orthorhombic Y2RuNiZn (space group #44), -2% biaxial strain in the (001) plane
functional: PBEsol+DMFT
calculated VBM–CBM gap: 0.0 eV

orthorhombic Sc4AlN5 (space group #71)
functional: r2SCAN
atomic volume: 11 Å³ per atom

cubic Sr6ZrO8 (space group #225), +3% uniaxial strain along [111]
functional: PBEsol
energy relative to the unstrained structure: 6.736 meV/atom
uniaxial stress (tension positive): 4.282 GPa

tetragonal lutetium nickel borocarbide (space group #139), +1.5% uniaxial strain along [001]
functional: r2SCAN
bulk resistivity at room temperature: 46 μΩ-cm
measured: unstrained LuNi2B2C (I4/mmm): resistivity = 36 μΩ cm (single crystal, 300 K, dc transport)

tetragonal Zr2Cd3 (space group #129)
functional: HSE06
calculated VBM–CBM gap: 0.0 eV

monoclinic HgZn2CdTe4 (space group #6)
functional: optB88-vdW
orientationally averaged effective hole mass (harmonic average): 0.087 m₀

rhombohedral InNiF6 (space group #148), +3% uniaxial strain along [0001], other dimensions held
functional: r2SCAN
mean nearest-neighbour (NN) spacing: 1.926 angstrom
shortest In–neighbor distance in the first coordination shell: 2.088 angstrom
longest In bond length in the first coordination shell: 2.088 angstrom

RbNa2F3 (space group Immm)
functional: r2SCAN
atomic volume: 16 Å³ per atom

trigonal TiPtSSe3 (space group #156)
functional: r2SCAN+SOC
average DOS within approximately ±0.2 eV of the Fermi level: 0.228 states/eV per atom

trigonal LaYCu2S4 (space group #164), +1.5% biaxial strain in the (11-20) plane
functional: PBEsol
atomic volume: 27 Å³ per atom

rhombohedral Al7P2As3Sb2 (space group #160), +1.5% biaxial strain in the (10-10) plane
functional: r2SCAN
atomic volume: 24 Å³ per atom

Hf2PdSi2 (space group Immm), at 4.5 GPa
functional: PBEsol
remark: without LO-TO splitting
highest-frequency Γ mode without LO–TO splitting: 485 cm-1

trigonal Ca2Au2PSb (space group #156), at 4 GPa
functional: HSE06
lowest zone-center optical phonon frequency (negative if imaginary): 57.54 cm-1

SnGeSeTe (space group P4mm), at 4.5 GPa
functional: HSE12s
atomic volume: 26 Å³ per atom

monoclinic AuZn2 (space group #12)
functional: HSE06
average DOS within approximately ±0.4 eV of the Fermi level: 0.214 states/eV per atom

Na2PbCl6 (space group P-3m1)
functional: HSE06
lowest zone-center optical phonon frequency (negative if imaginary): -63.68 cm-1

rhombohedral copper indium telluride (space group #160)
functional: r2SCAN
remark: without LO-TO splitting
highest-frequency Γ mode without LO–TO splitting: 192 cm-1

GeO2 (space group P21/c)
functional: HSE06
atomic volume: 16 Å³ per atom
measured: GeO2 (P42/mnm): volume = 9.26 Å³/atom (diffraction)

monoclinic In6Al2Sb5As3 (space group #8)
functional: r2SCAN+SOC
formation energy from the elements: -0.3 eV atom⁻¹

tetragonal LaCuSb2 (space group #129)
functional: LDA
remark: doubtful
average DOS within approximately ±0.2 eV of the Fermi level: 0.283 states/eV per atom

ZrSn3S7Se (space group P3m1), +3.38% shear strain between [11-20] and [1-100]
functional: LDA
energy relative to the unstrained structure: 3.963 meV/atom
shear stress component: 1.726 GPa

cubic SrCaAuAs (space group #216)
functional: PBEsol
lowest zone-center optical phonon frequency (negative if imaginary): 64.37 cm-1

platinum
functional: r2SCAN
total EPC strength λ: 0.676
electron mean free path at 300 K: 5.131 nm
measured: electron–phonon coupling constant = 0.6 (empirical, from tunnelling, Tc and specific heat)

Mn2GeSe4 (space group Cmmm)
functional: r2SCAN
remark: not the ground state
average DOS within approximately ±0.2 eV of the Fermi level: 0.204 states/eV per atom
maximum site-projected spin moment: 4.365 Bohr magnetons

B19 TiPt (space group #51)
functional: PBEsol
atomic volume: 15 Å³ per atom
measured: TiPt (Pm-3m): volume = 16.26 Å³/atom (diffraction)

monoclinic Ca3CoC4 (space group #12)
functional: mBEEF
average DOS within approximately ±0.2 eV of the Fermi level: 0.306 states/eV per atom

AgIn3Sb2Te2 (space group P-4m2)
functional: HSE06
calculated minimum direct energy gap: 0.439 eV

monoclinic ScGe2SbSe5 (space group #8)
functional: HSE06
formation energy from the elements: -0.7 eV atom⁻¹

tetragonal zinc cyanamide (space group #122)
functional: PET-OMAD-S+D3(BJ) (machine-learned potential)
atomic volume: 13 Å³ per atom
measured: volume = 13.16 Å³/atom (293 K, diffraction)

tetragonal CaAgCuSi2 (space group #119)
functional: r2SCAN
atomic volume: 18 Å³ per atom

rhombohedral tungsten diboride (space group #166)
functional: r2SCAN
remark: without LO-TO splitting
highest-frequency Γ mode without LO–TO splitting: 916 cm-1

tetragonal Mn2CoZn (space group #99)
functional: HSE12s
calculated VBM–CBM gap: 0.0 eV